{"compound": "InBi", "space_group": "F-43m", "system": "Pb substituting for In, 1 in 16", "method": "DFT (PBE)", "average DOS within approximately ±0.4 eV of the Fermi level [states/eV per atom]": 0.165}
{"compound": "(001)-oriented CoTiSi surface", "space_group": "Pnma", "system": "3.4 Å film", "method": "rev-vdW-DF2", "average DOS within approximately ±0.2 eV of the Fermi level [states/eV per atom]": 1.171}
{"compound": "ordered Sn0.5Ge0.5Se", "space_group": "Pmc21", "system": "nanosheet, 3 layers", "method": "DFT-LDA", "remark": "doubtful", "EA [eV]": 4.59}
{"compound": "(001)-oriented LaSrI4 surface", "space_group": "C2/c", "system": "9.3 Å film", "method": "DFT (PBE)", "⟨dNN⟩ [Å]": 3.267, "film thickness (nucleus to nucleus) [Å]": 8.369, "closest atom–atom distance [Å]": 3.135}
{"compound": "(001)-oriented GeSiN2O surface", "space_group": "P21", "system": "4.8 Å film", "method": "DFT-LDA", "ionisation energy [eV]": 6.88}
{"compound": "half-Heusler titanium nickel stannide", "system": "Sn_Ti^0 center, 24-atom cell", "method": "DFT (PBE)", "mean outward relaxation of the nearest neighbours around the defect [Å]": 0.034, "largest atomic shift in the host crystal [Å]": 0.057}
{"compound": "WMoTe4", "space_group": "Pmn21", "system": "sheet, 2 layers", "method": "DFT-LDA", "average DOS within approximately ±0.2 eV of the Fermi level [states/eV per atom]": 0.209}
{"compound": "ordered Sc0.6Al0.4N", "space_group": "C2/m", "method": "SevenNet-0 (machine-learned potential)", "Debye temperature derived from elastic moduli [K]": 850.2}
{"compound": "ordered PtGe0.5Si0.5", "space_group": "P21/m", "method": "DFT (PBEsol)", "total DOS at the Fermi energy [states/eV per atom]": 0.237}
{"compound": "PbCaS2", "space_group": "R-3m", "method": "DFT (PBE)", "direction-averaged hole mass mh (harmonic mean) [m₀]": 0.319}
{"compound": "(010)-oriented ordered Sn0.25Si0.75 surface", "space_group": "Fmm2", "system": "14.5 Å film, hydrogen-capped", "method": "DFT (PBEsol)", "remark": "doubtful: it includes the strain energy of another functional's geometry", "surface energy γ relative to the bulk crystal and gas-phase H2 [J m⁻²]": 0.311}
{"compound": "AuSn2", "space_group": "Fm-3m", "method": "DFT-LDA", "average DOS within approximately ±0.2 eV of the Fermi level [states/eV per atom]": 0.519, "mean Fermi speed [10⁵ m/s]": 9.732}
{"compound": "(11-20)-oriented α-lithium metaaluminate surface", "space_group": "R-3m", "system": "8.4 Å film", "method": "r2SCAN+D4", "EA [eV]": 1.92}
{"compound": "NaI", "space_group": "Fm-3m", "system": "(110) surface, 6.8 Å film", "experimental value": "NaI (Fm-3m): electron affinity 1.5 eV", "method": "DFT (PBE)", "EA [eV]": 2.50}
{"compound": "ordered Ta0.25Nb0.75P", "space_group": "Cm", "method": "DFT (PBEsol)", "remark": "doubtful", "modulus of rigidity (Hill average) [GPa]": 98.30, "VRH-averaged elastic modulus E [GPa]": 254.4, "isotropic Poisson ratio (VRH)": 0.294}
{"compound": "3R-molybdenum(IV) sulfide", "space_group": "R3m", "system": "nanosheet, 1 layer", "method": "DFT (PBE)", "remark": "doubtful: it includes the strain energy of another functional's geometry", "E_form [eV/atom]": -0.90}
{"compound": "Ta2Ga3", "space_group": "P4/m", "system": "(100) surface, 22.1 Å film", "method": "DFT (r2SCAN)", "remark": "doubtful: it includes the strain energy of another functional's geometry", "surface formation energy [J m⁻²]": 1.61}
{"compound": "zinc-blende GaP", "space_group": "F-43m", "system": "(110) surface, 3.9 Å film", "experimental value": "electron affinity 3.74 eV ((110) face, photoemission ionisation energy less the band gap)", "method": "DFT-LDA", "EA [eV]": 3.98}
{"compound": "Ge3ZnO4", "space_group": "Cmmm", "method": "DFT (PBE)", "E_form [eV/atom]": -0.76}
{"compound": "TaNbSi2C4", "space_group": "P-42m", "method": "DFT (PBE)", "remark": "doubtful: it includes the strain energy of another functional's geometry", "alloy formation enthalpy from the P-4m2 parent compounds NbSiC2 and TaSiC2 [meV per atom]": -0.696}
{"compound": "InSc2YN4", "space_group": "I-4m2", "system": "under +2.25% of biaxial strain in the (001) plane", "method": "DFT (PBEsol)", "cell length a [Å]": 4.732, "c-axis lattice parameter [Å]": 9.112}
{"compound": "β-cobalt monoaluminide", "system": "Zn_Al center, 12.5% Zn", "method": "LDA (VWN)", "average DOS within approximately ±0.4 eV of the Fermi level [states/eV per atom]": 0.455}
{"compound": "sylvite (muriate of potash)", "system": "(001)-oriented surface, 6.2 Å film", "experimental value": "bulk KCl (Fm-3m): band gap 8.4 eV (direct)", "method": "PBE0@PBE", "calculated energy gap [eV]": 6.95}
{"compound": "LiKTe", "space_group": "P4/nmm", "system": "Te_i^0 center, under +1.5% of biaxial strain in the (001) plane, 24-atom cell", "method": "DFT (PBEsol)", "largest atomic shift in the host crystal [Å]": 1.121}
{"compound": "(11-20)-oriented ferroelectric LN surface", "system": "5.1 Å film", "experimental value": "LiNbO3 (R3c): electron affinity 1.5 eV", "method": "DFT (PBE)", "EA [eV]": 2.76}
{"compound": "ZnBaPF", "space_group": "P4/nmm", "method": "DFT (PBEsol)", "calculated largest energy gap near the Fermi level [eV]": 0.375, "calculated HOMO-LUMO energy gap ΔEHL [eV]": 0.375}
{"compound": "(11-20)-oriented YRbS2 surface", "space_group": "R-3m", "system": "6.1 Å film", "method": "DFT (PBEsol)", "EA [eV]": 2.30}
{"compound": "NiTiHf2Si8", "space_group": "Pm", "system": "Hf_i^0 center, 24-atom cell", "method": "DFT (PBEsol)", "largest atomic shift in the host crystal [Å]": 1.225}
{"compound": "(010)-oriented ordered Ge0.5Si0.5O2 surface", "space_group": "Cmmm", "system": "15.3 Å film", "method": "DFT (PBEsol)", "EA [eV]": 5.43}
{"compound": "Zn2Hg3SeTe4", "space_group": "R3m", "method": "DFT (PBEsol)", "E_form [eV/atom]": -0.23}
{"compound": "Al4Ga2PAs5", "space_group": "Cm", "method": "DFT (r2SCAN)", "calculated largest energy gap near the Fermi level [eV]": 1.498, "calculated HOMO-LUMO energy gap ΔEHL [eV]": 1.498}
{"compound": "(10-10)-oriented NbTa2C3 surface", "space_group": "P-3m1", "system": "11.0 Å film", "method": "PET-MAD-S 1.6 (machine-learned potential)", "surface formation energy [J m⁻²]": 3.61}